First-principles data

| Crystal | Symmetry | Case | Method | Remark | Result | observed |
|---|---|---|---|---|---|---|
| K2AgP | Cmcm | - | PBEsol0 | - | computed band gap Eg 2.33 eV | - |
| ceria (CeO2) | Fm-3m | -1% uniaxial strain along [111] | LAK | - | energy difference ΔE with respect to the unstrained lattice 0.619 meV atom⁻¹; σ (uniaxial, tension positive) -1.313 GPa | - |
| Li3Cu | No. 221 | - | PET-OMat-S (machine-learned potential) | without LO-TO splitting | top zone-centre optical mode 418 cm^-1 | - |
| In3PAsSb | No. 44 | - | PBEsol | - | D_calc 5.412 g/cm3; ⟨dNN⟩ 2.639 angstrom; cell length a 4.362 angstrom; unit-cell edge length b 4.363 angstrom; cell length c 18.44 angstrom; average distance from the In site to its 4 nearest neighbors 2.671 angstrom | - |
| WNb | No. 221 | - | PBEsol | without LO-TO splitting | top zone-centre optical mode 235 cm^-1 | - |
| La4P3Te | No. 221 | - | optB88-vdW | - | electronic density of states near the Fermi level (within about 0.4 eV) 0.236 states/eV per atom; enthalpy of mixing ΔH_mix from the Fm-3m end members LaTe and LaP 33.80 meV atom⁻¹ | - |
| K2HgO2 | No. 139 | - | PET-MAD-S 1.6+D3(BJ) (machine-learned potential) | - | atomic volume 20.8 Å³ per atom | volume = 21.47 Å³/atom (diffraction) |
| wurtzite ZnS | No. 186 | - | PBE | - | hole effective mass (harmonic mean over directions) 0.447 m₀ | hole mass = 1.4 m_e (along c, top) |
| alpha-Ti | - | +1.5% (0001) biaxial strain | PET-OMat-S (machine-learned potential) | - | energy difference ΔE with respect to the unstrained lattice 5.605 meV atom⁻¹; average in-plane normal stress (+ tensile, − compressive) 3.241 GPa | - |
| TiB2 | No. 191 | lattice parameters set to MgB2 values | PBEsol | - | basal-plane ρλ 23.98 10⁻¹⁶ Ω m²; out-of-plane (c-axis) ρλ product 25.64 10⁻¹⁶ Ω m²; isotropic Poisson ratio (VRH) 0.067; longitudinal sound speed in the polycrystalline material 10.12 km s⁻¹; transverse wave speed cT in a polycrystalline solid 6.893 km s⁻¹; Debye characteristic temperature from elastic data 1057 K | unstrained TiB2 (P6/mmm): Poisson's ratio = 0.11 (polycrystal), longitudinal speed of sound = 10.91 km/s (typical polycrystalline ceramic, density 4.48 g/cm3), transverse speed of sound = 7.31 km/s (typical polycrystalline ceramic, density 4.48 g/cm3), Debye temperature = 807 K (calorimetric, low temperature, acoustic modes only convention, low-temperature heat capacity) |
| ScAuGe | No. 186 | - | PBEsol | - | atomic volume 18.2 Å³ per atom | volume = 18.34 Å³/atom (diffraction) |
| MoTiN2 | No. 160 | lattice parameters set to HfTiN2 values | PBEsol | - | ⟨dNN⟩ 2.037 angstrom; average distance from the Mo site to its 4 nearest neighbors 2.052 angstrom | - |